First-principles data

formula	symmetry	system	expt.	method	remark	result
ZrNiCu₄	F4̄3m	-	-	DFT (r2SCAN)	-	mean density of states in a window of roughly ±0.2 eV centred on EF 0.409 states/eV per atom
AuInAg₂	P4/mmm	-	-	N12	-	lowest zone-centre optic mode frequency (negative when imaginary) 73.40 cm-1
BaPdO₃	P6₃mc	+1.2% [112̄0] uniaxial strain	-	DFT (r2SCAN)	-	cell parameter a 5.720 Å; lattice parameter c 5.320 Å; D_calc 6.377 g/cm³; mean NN distance 2.160 Å; min. O–1NN distance 2.008 Å; maximum distance from O to its first-shell neighbors 2.021 Å
Nb₃Al	P4/mmm	-	-	WC	-	mean density of states in a window of roughly ±0.4 eV centred on EF 0.727 states/eV per atom
Cs₂NaZnF₆	Fm3̄m	at 4 GPa	-	DFT (PBEsol)	-	volume 15.1 A^3/atom
YScO₄	Cm	-	-	DFT-LDA	-	average high-frequency dielectric constant 4.605; static refractive index n(0) averaged over directions 2.146
LuAlTa₂O₈	Cmmm	-	-	DFT (PBEsol)	without LO-TO splitting	top zone-centre optical mode 821 cm-1
SrBaTi₂N₄	P4mm	-	-	DFT (r2SCAN)	doubtful	average electron effective mass 0.31 mₑ
Co₃Ag₂Ni₃	P3m1	-	-	HSE12s	doubtful: the cell isn't fully relaxed	computed bandgap 0.00 eV
PdNi2Ga	P4/mmm	+1.6% biaxial strain in the (110) plane, other dimensions held	-	PBEsol+DMFT	-	max. long-lived d moment (PM state) 0.295 μ_B; largest instantaneous d-electron local moment 1.025 μ_B; ratio of the quasiparticle effective mass to the band mass 2.097
SiO₂	P2₁/c	-	SiO2 (amorphous, fused silica): band gap 9.0 eV (298 K)	DFT (PBEsol)	-	computed bandgap 5.56 eV
Ti₂Ru₃Al	P4/mmm	+3.6% biaxial strain parallel to (001)	-	DFT (r2SCAN)	without LO-TO splitting	top zone-centre optical mode 373 cm-1
4H-ZnS	-	+1% strain along the [0001] axis, no transverse cell relaxation	unstrained ZnS (4H, P63mc): band gap 3.85 eV	BEEF-vdW	-	computed bandgap 2.04 eV
YZn	Cmcm	using the YAl cell parameters	-	DFT (PBEsol)	-	mean density of states in a window of roughly ±0.2 eV centred on EF 1.209 states/eV per atom; mean Fermi velocity ⟨vF⟩ 2.467 10⁵ m/s
Sr₄Bi₂O	I4mm	-	-	hybrid DFT (HSE06)	-	computed bandgap 1.50 eV
BaCaTe₂	R3m	-	-	DFT (r2SCAN)	-	volume 38.0 A^3/atom
PdPt₃Zn₄	P4/mmm	using the PdAu₃Zn₄ cell parameters	-	PET-OMAD-S (machine-learned potential)	without LO-TO splitting	top zone-centre optical mode 179 cm-1
LaPt3P	P4mm	-	-	hybrid DFT (HSE06)	-	volume 18.2 A^3/atom
Mg2Cu3P	R-3m	on the lattice of Mg2Cu3As	-	DFT (r2SCAN)	-	computed bandgap 0.00 eV
ZnLaYAl	F4̄3m	-	-	rev-vdW-DF2	-	E_f -0.38 eV per atom
Cd₂Zn₃S₂Se₃	R3m	-	-	DFT (r2SCAN)	-	cell parameter a 4.050 Å; lattice parameter c 50.15 Å; D_calc 5.050 g/cm³; mean NN distance 2.442 Å
Co4Mn3Fe	Im-3m	-	-	hybrid DFT (HSE06)	-	lowest zone-centre optic mode frequency (negative when imaginary) -58.64 cm-1
NaLi₂Sb	Fm3̄m	-	-	MS2	-	volume 19.4 A^3/atom
HfCo₂Cu	P4/mmm	-	-	DFT (PBEsol)	-	lowest zone-centre optic mode frequency (negative when imaginary) 144.6 cm-1
RuP₄	P2₁/c	using the CdP₄ cell parameters	-	DFT (PBEsol)	-	mean NN distance 2.373 Å; ⟨dNN⟩ (Ru site, 6-fold coordination) 2.637 Å
LiFeSn₂O₆	R3	-	-	r2SCAN+rVV10	not the ground state	magnetic moment 0.50 μB/atom
BaTa2As2O11	R-3m	-2.4% biaxial strain in the (11-20) plane	-	DFT-LDA	-	computed bandgap 2.58 eV
LiAgTe	Cmme	-	-	hybrid DFT (HSE06)	-	D_calc 4.860 g/cm³; mean NN distance 2.705 Å; cell parameter a 6.523 Å; b-axis length 7.418 Å; lattice parameter c 6.847 Å; ⟨dNN⟩ (Te site, 6-fold coordination) 2.754 Å
Pt₁₀SnGe	P1̄	-	-	DFT (PBEsol)	-	Debye temperature (elastic) 189.5 K
YbPdAu4	F-43m	-	-	hybrid DFT (HSE06)	doubtful	mean density of states in a window of roughly ±0.2 eV centred on EF 0.188 states/eV per atom
Ba₂In₂O₅	Ima2	+1% biaxial strain parallel to (001)	Ba2In2O5 (Ima2): optical gap 2.94 eV (at an unstated temperature, by diffuse reflectance spectroscopy, on a polycrystal)	DFT (PBEsol)	-	computed bandgap 0.91 eV
Ca4AlGa3O10	Fmm2	-	-	DFT (r2SCAN)	-	computed bandgap 3.38 eV